Calculated properties

[r2SCAN] tetragonal Sc2Ga3 (space group P4/m): density = 5.44 g/cm³, energy above competing phases = 84 meV/atom, cohesive energy = 3.89 eV/atom, states at Fermi level = 0.47 per eV per atom
[r2SCAN+rVV10] orthorhombic Li2H2SeS (space group Pma2): magnetic moment = 0.00 μB per atom
[r2SCAN+U] CrV3O8 (space group C2/m): largest atomic moment = 2.35 μB, magnetisation = 0.50 T, size of the spin polarisation at Fermi level = 100 %, lead of parallel spins over the best other order = 19 meV per magnetic atom
[HSEsol] hexagonal Cs2PbF6 (space group P-62m): formation energy = -2.37 eV per atom
[r2SCAN] TaCo3 (space group I4/mmm): volume = 12.1 Å³ per atom; vs experiment: TaCo3 (Pm-3m): volume 12.36 Å³/atom (diffraction)
[r2SCAN] MnNbO4 (space group I-4m2) (remark: the magnetic order is undecided): magnetic moment = 0.67 μB per atom
[HSE06] tetragonal HgBeSiS4 (space group I-4): calculated least direct gap = 3.13 eV
[r2SCAN+rVV10] NaFeO2 (space group P63/mmc): formation energy = -1.77 eV per atom; vs experiment: Na2Fe2O4 (phase not stated): formation enthalpy -1330.5 kJ/mol (298 K)
[r2SCAN+U+rVV10] monoclinic Tl2CoI4 (space group P2_1): largest atomic moment = 2.58 μB, magnetisation = 0.00 T, lead of parallel spins over the best other order = -2 meV per magnetic atom
[r2SCAN] tetragonal HfHg (space group I4_1/amd): magnetic moment = 0.00 μB per atom
[HSE06] cubic Fr4BaU3O12 (space group Im-3): calculated band gap = 3.94 eV
[HSE06] rhombohedral Mg4P2Te (space group R3m): formation energy = -0.76 eV per atom